ordered Sn0.125Si0.875 [No. 215] was studied in HSE06@PBE, where its theoretical minimum direct band gap equals 0.714 eV.
Within HSE06@PBE, a sheet of InGaSSe (-1.5% biaxial strain in its plane) (remark: doubtful) is found to have an ionisation energy of 6.02 eV.
GeC5 [No. 156] was studied in HSE06@PBE, where its theoretical E_gap equals 1.94 eV.
Within PBE+U, Rb2Na3FeO4 [No. 72] is found to have a largest local magnetic moment (spin contribution) of 4.130 Bohr magnetons.
Within r2SCAN, ScLaLuAlO6 [No. 146] (on the lattice of ScLaBiAlO6) is found to have an orientationally averaged effective hole mass (harmonic average) of 1.120 m_e.
Within PBEsol, V3Mn3Sn2 [No. 38] (-1.6% biaxial strain in the (001) plane) is found to have a cell length a of 4.285 Å, a lattice parameter b of 5.441 Å, a length of lattice vector c of 9.570 Å, a volumetric mass density of 8.263 g/cc, an average nearest-neighbour interatomic distance of 2.455 Å and a smallest first-neighbour distance of manganese of 2.343 Å.
Within PBEsol, a 2D sheet of AlNbAs2Br2 (-1.6% biaxial strain in its plane) is found to have an average nearest-neighbour interatomic distance of 2.513 Å, a vertical distance between the top and bottom atoms of 3.381 Å, a smallest first-neighbour distance of bromine of 2.598 Å and a longest Br–neighbour distance in the first coordination sphere of 2.741 Å.
LiPb2C4 [No. 38] was studied in PBEsol, where its D(E) averaged from about 0.2 eV below to about 0.2 eV above E_F equals 0.330 states/eV per atom.
Within PBE, In2AlAs2Sb [No. 156] (at 6 GPa) is found to have a lowest optical phonon frequency at Γ (imaginary shown as negative) of 14.24 cm^-1.
Sn4S5SeTe2 [No. 8] (+1.5% biaxial strain in the (010) plane) was studied in PBEsol (remark: doubtful: the average over energy may be far from the value at the Fermi level itself, and can even change the other way), where its D(E) averaged from about 0.4 eV below to about 0.4 eV above E_F equals 0.179 states/eV per atom.
AuScCl4 [No. 12] was studied in HSE06, where its theoretical minimum direct band gap equals 2.404 eV.
Within PBE0@PBE, InGaY2N4 [P-42m] (+0.75% biaxial strain in the (100) plane) is found to have a theoretical minimum direct band gap of 2.216 eV.
SbTaBi2Br2 [No. 187] was studied in PBE+D3(BJ), where its volumetric mass density equals 9.503 g/cc, its average nearest-neighbour interatomic distance equals 3.017 Å, its cell length a equals 3.410 Å, its length of lattice vector c equals 15.28 Å and its mean Br-site bond distance (CN = 3) equals 3.001 Å.
BaB2S4 [No. 9] (-1.2% biaxial strain in the (100) plane) was studied in PBEsol+D3, where its V/N equals 19.8 Å³/atom. As measured, unstrained BaB2S4 (Cc) has a volume of 20.99 Å³/atom (diffraction).
Hg2PF [R3m] (at 1.5 GPa) was studied in PBEsol, where its V/N equals 22.2 Å³/atom.
Hf2AuAl3 [No. 166] (+1.2% biaxial strain in the (11-20) plane) was studied in vdW-DF-cx, where its V/N equals 17.6 Å³/atom.
Within LDA, Bi2MnGeTe5 [No. 156] is found to have a largest local magnetic moment (spin contribution) of 4.016 Bohr magnetons.
Within PBEsol, ordered Zr0.5Ti0.5O2 [No. 119] (+0.5% uniaxial strain along [110]) is found to have a theoretical E_gap of 2.21 eV. In the lab, unstrained Zr0.5Ti0.5O2 (alloy, Pbcn) shows a band gap of 3.65 eV (diffuse reflectance at room temperature).
Within r2SCAN, Pb3SnS2Se2 [Pmmm] (-3% uniaxial strain along [100]) is found to have an E(ε) − E(0) of 4.845 meV per atom and a uniaxial tensile stress (negative in compression) of -1.869 GPa.
Within EAM (force field), Fe2PtNi9 [No. 65] (-1.6% uniaxial strain along [100]) is found to have a V/N of 11.0 Å³/atom.
Within PET-OMAD-S (machine-learned potential), ordered Hf0.5Ti1.5N [No. 31] (-2.4% biaxial strain in the (001) plane) is found to have an E(ε) − E(0) of 7.361 meV per atom and a mean in-plane stress σ_∥ (positive = tensile) of -4.562 GPa.
Within MACE-MPA-0+D3(BJ) (machine-learned potential), MgCd2SnO4 [No. 38] (-2% uniaxial strain along [010]) (remark: doubtful: it relaxed to a cell whose proportions differ from the given one's by over 8%) is found to have an E(ε) − E(0) of 1.036 meV per atom and a uniaxial tensile stress (negative in compression) of -1.168 GPa.
Within SevenNet-l3i5 (machine-learned potential), TiSnSe4 [No. 164] (remark: doubtful: it includes the strain energy of another functional's geometry) is found to have a formation energy per atom of -0.68 eV per atom.
Within LDA (VWN), Ru3WO8 [No. 148] (+2.4% biaxial strain in the (0001) plane) is found to have a theoretical E_gap of 0.00 eV.
zinc-blende SnC [No. 216] was studied in PBE, where its V/N equals 16.5 Å³/atom.
Within LDA, SnS [No. 160] (remark: without LO-TO splitting) is found to have a highest phonon wavenumber at q = 0 (without LO–TO splitting) of 69 cm^-1.
Within PET-OMAD-S (machine-learned potential), Ag2SnBr6 [No. 225] is found to have a formation energy per atom of -0.31 eV per atom.
Within PW91, TiO2 [No. 152] is found to have a theoretical E_gap of 3.29 eV. Measurements on TiO2 (phase not stated) find a band gap of 3.2 eV.
Within r2SCAN+rVV10, ScPbPBr2 [No. 187] is found to have a V/N of 36.5 Å³/atom.
Within PBE, TaNiSi [F-43m] is found to have a V/N of 15.2 Å³/atom.
Within GFN1-xTB (tight binding), GaAs (+2.25% shear strain between [110] and [001]) is found to have a lowest optical phonon frequency at Γ (imaginary shown as negative) of 208.7 cm^-1.
Cu6InBi [No. 25] (+3% biaxial strain in the (001) plane, other dimensions held) was studied in LDA, where its D(E) averaged from about 0.2 eV below to about 0.2 eV above E_F equals 0.280 states/eV per atom, its E(ε) − E(0) equals 22.58 meV per atom and its mean in-plane stress σ_∥ (positive = tensile) equals 7.856 GPa.